Crystal & Symmetry & System & Functional & Remark & Volume per atom [Å^3/atom] & experiment \\
\hline
CoAuSe4 & P21/c & +1% biaxial strain in the (001) plane & PET-MAD-S 1.6 (machine-learned potential) & - & 20 & - \\
GeSi₅N₈ & Pm & -2% equibiaxial strain in (001) & GFN1-xTB (tight binding) & - & 11 & - \\
NbHfO₄ & Pmmn & at a pressure of 8 GPa & MACE-MPA-0 (machine-learned potential) & - & 11 & - \\
NaAs & P2₁2₁2₁ & at a pressure of 1 GPa & DFT-PBEsol & - & 23 & - \\
cubic perovskite barium lead oxide & - & - & PBE+U & - & 16 & BaPbO3 (C2/m): volume = 15.47 Å³/atom (diffraction) \\
TaMoN2 & P-3m1 & - & PET-OMat-S (machine-learned potential) & - & 10 & - \\
Hf3TiO8 & Amm2 & - & MACE-MPA-0 (machine-learned potential) & - & 11 & - \\
Cd₂Cu₂N & P4/mmm & at a pressure of 6 GPa & DFT-PBE & - & 15 & - \\
NbTiSr₂O₆ & P4/mmm & +1.6% equibiaxial strain in (110) & WC & - & 13 & - \\
HfWTi2Si4 & Pm & +1.5% biaxial strain in the (001) plane & DFT-PBEsol & - & 15 & - \\
magnesioferrite (magnesium ferrite) & - & - & rigid-ion Morse (force field) & not the ground state & 10 & volume = 10.43 Å³/atom (diffraction) \\
AlBP₂ & C2/m & - & DFT (LDA) & - & 15 & - \\